| Compound | Symmetry | System | Method | Result | experiment |
|---|---|---|---|---|---|
| Ga2BaAs2 | P2/m, no. 10 | - | r²SCAN | average volume per atom 26.0 Å³ per atom | Ga2BaAs2 (P21/c): volume 25.62 Å³/atom (200 K, diffraction) |
| CeCuGe | P63/mmc | (11-24) surface | r²SCAN | surface energy σ 1.22 J/m2 | - |
| Al2CuMn | I4/mmm, no. 139 | - | r²SCAN | ΔE_f -0.22 eV/atom | - |
| Nb5TiC4(100) slab | C2/m, no. 12 | - | RPBE | CO adsorption energy (RPBE) -3.75 eV | - |
| orthorhombic Ti2La2O7 | Cmc21, no. 36 | ion: Cu, by: interstitial, directions: 1 | r2SCAN (on a learned potential's structures, which DFT didn't relax again where its forces were small, with any size correction from that potential's own relaxations) | diffusion barrier of interstitial copper along the most favourable path 0.462 eV | - |
| HfZrAs | Pnma | - | r²SCAN | E_surf for the lowest-energy termination of the most easily formed face 1.54 J/m2; WF of the most easily formed facet in its most stable termination 3.94 eV | - |
| W2Mo3Si3 | Ibam | (211) surface | r²SCAN | surface energy σ 2.53 J/m2 | - |
| Ta2SrBa3O9 | P-3m1, no. 164 | - | r²SCAN | average volume per atom 15.5 Å³ per atom | Ta2SrBa3O9 (P63/mmc): volume 16.34 Å³/atom (diffraction) |
| Sr3Zn4Ge4 | Immm | - | r²SCAN | volumetric mass density 5.50 g/cm³; decomposition energy ΔE_d (compound minus competing phases) 7 meV atom⁻¹; cohesion energy 2.96 eV/atom; electronic density of states at the Fermi level N(E_F) 0.26 per eV per atom | - |
| MoZnN2 | P63mc, no. 186 | Ne at an interstitial site | r²SCAN | single-atom neon binding energy in the host -3.95 eV; lattice volume expansion due to a single neon interstitial 8.5 Å^3; change in total cell magnetisation on addition of one neon atom 0.00 μB | - |
| GaZrY(001) slab | I4/mmm, no. 139 | - | PBEsol | surface energy σ 0.93 J/m2 | - |
| BiRuHf(100) slab | F-43m, no. 216 | - | r²SCAN | WF 3.88 eV | - |
| HgIn2Te2 | P21/m | - | r2SCAN+rVV10 | average volume per atom 30.1 Å³ per atom | - |
| Bi2Sr3O | Cmcm, no. 63 | - | r2SCAN+rVV10, with faces that a learned potential relaxed and DFT didn't | E_form of a 5 nm particle from MLFF-relaxed slabs not re-relaxed in DFT -1.518 eV/atom | - |
| monticellite (MgCaSiO4) | Pnma, no. 62 | - | r2SCAN+rVV10 | average volume per atom 12.0 Å³ per atom | volume 12.20 Å³/atom (diffraction) |
| Cu5Au6 | I4/mmm | - | r²SCAN | volumetric mass density 15.27 g/cm³; decomposition energy ΔE_d (compound minus competing phases) 0 meV atom⁻¹; cohesion energy 3.69 eV/atom; electronic density of states at the Fermi level N(E_F) 0.28 per eV per atom | - |